stannite Ag2ZnSiS4 | r²SCAN (remark: doubtful) | lattice thermal conductivity parallel to c (300 K) 0.660 W/mK
CuAu-ordered GaAlN2 | r²SCAN (remark: doubtful: two programs disagree under PBEsol) | lattice thermal conductivity parallel to c (300 K) 122.3 W/mK
Cd2Zn3S3Te2 (R3m) | r²SCAN (remark: doubtful: two programs disagree under PBEsol) | lattice thermal conductivity parallel to c (300 K) 2.180 W/mK
r-BN (R3m), ε_[11-20] = +1%, uniaxial | r²SCAN+rVV10 (remark: doubtful: two programs disagree under rev-vdW-DF2) | lattice thermal conductivity parallel to c (300 K) 11.95 W/mK; vs lab value: unstrained BN (hexagonal, P63/mmc): thermal conductivity = 1.7 W/(m K) (polycrystal, along c, 298 K, pyrolytic BN, textured)
Cd5ZnS4Se2 (P3m1) | r²SCAN (remark: doubtful) | lattice thermal conductivity parallel to c (300 K) 3.676 W/mK
HfZrN2O (I4mm), external pressure of 6 GPa | PBEsol (remark: doubtful: two programs disagree under PBEsol) | lattice thermal conductivity parallel to c (300 K) 5.856 W/mK
Cd5SSe4 (R3m) | PBEsol (remark: doubtful) | lattice thermal conductivity parallel to c (300 K) 6.914 W/mK
CdHgZn2S4 (P3m1) | r²SCAN (remark: doubtful) | lattice thermal conductivity parallel to c (300 K) 1.116 W/mK
ScCu3Ga2O6 (P-3m1) | r²SCAN (remark: doubtful: two programs disagree under PBEsol) | lattice thermal conductivity parallel to c (300 K) 22.90 W/mK
chalcopyrite GaAlAs2 | PBEsol (remark: doubtful) | lattice thermal conductivity parallel to c (300 K) 33.16 W/mK; vs lab value: Al0.5Ga0.5As (alloy, F-43m): thermal conductivity = 11 W/(m K) (alloy)
2H-WTe2 | rVV10 (remark: doubtful) | lattice thermal conductivity parallel to c (300 K) 2.316 W/mK
BaTa2O6 (P4/mmm) | r²SCAN (remark: doubtful: two programs disagree under PBEsol) | lattice thermal conductivity parallel to c (300 K) 3.179 W/mK | birefringence n_∥ − n_⊥ relative to the optic axis -0.029
Cs2Be2PAs (P-6m2) | PBEsol (remark: doubtful: two programs disagree under PBEsol) | lattice thermal conductivity parallel to c (300 K) 2.386 W/mK
SrNbNO2 (I4cm) | PBEsol (remark: doubtful) | lattice thermal conductivity parallel to c (300 K) 5.074 W/mK
In4PAs2Sb (P-42m) | r²SCAN (remark: doubtful: two programs disagree under PBEsol) | lattice thermal conductivity parallel to c (300 K) 18.07 W/mK
InGa2AlO6 (R-3), external pressure of 5 GPa | PBEsol (remark: doubtful) | lattice thermal conductivity parallel to c (300 K) 7.376 W/mK
AgIn3As2Se2 (P-4m2) | PBEsol (remark: doubtful) | lattice thermal conductivity parallel to c (300 K) 1.670 W/mK
MgHgSe2 (I-42d) | r²SCAN (remark: doubtful) | lattice thermal conductivity parallel to c (300 K) 0.948 W/mK
Al7P4As2Sb (R3m) | r²SCAN (remark: doubtful) | lattice thermal conductivity parallel to c (300 K) 16.06 W/mK
2H-MoTe2 (P63/mmc), -1% uniaxial strain along [11-20] | r²SCAN+rVV10 (remark: doubtful: the differences between the cells may be largely numerical noise or rounding) | lattice thermal conductivity parallel to c (300 K) 2.351 W/mK; vs lab value: unstrained MoTe2 (P63/mmc): thermal conductivity = 2.5 W/(m K) (single crystal, along c, 300 K, TDTR)
Cd2Hg2ZnSe5 (R3m) | PBEsol (remark: doubtful) | lattice thermal conductivity parallel to c (300 K) 0.748 W/mK
In3Al2PAs4 (R3m) | PBEsol (remark: doubtful: two programs disagree under PBEsol) | lattice thermal conductivity parallel to c (300 K) 11.20 W/mK
Mg2BeZnS4 (R3m) | PBEsol (remark: doubtful) | lattice thermal conductivity parallel to c (300 K) 5.032 W/mK
BaMoO4 (I4_1/amd) | PBEsol (remark: doubtful) | lattice thermal conductivity parallel to c (300 K) 4.035 W/mK
B4CO4 (I-4) | r²SCAN (remark: doubtful: two programs disagree under PBEsol) | lattice thermal conductivity parallel to c (300 K) 126.0 W/mK
BiTeBr (P6_3mc) | rev-vdW-DF2 (remark: doubtful: two programs disagree under rev-vdW-DF2) | lattice thermal conductivity parallel to c (300 K) 0.677 W/mK; vs lab value: BiTeBr (P3m1): thermal conductivity = 1.3 W/(m K) (295 K, less the electrons' part, experimental lattice part)
GeSi4C5 (I-4) | r²SCAN (remark: doubtful) | lattice thermal conductivity parallel to c (300 K) 155.6 W/mK
InGa3N4 (P3m1) | r²SCAN (remark: doubtful) | lattice thermal conductivity parallel to c (300 K) 57.26 W/mK; vs lab value: In0.25Ga0.75N (alloy, P63mc): thermal conductivity = 2.8 W/(m K) (film, 608 nm, 295 K, time-domain thermoreflectance)
In5AlN6 (P-4m2) | PBEsol (remark: doubtful) | lattice thermal conductivity parallel to c (300 K) 43.39 W/mK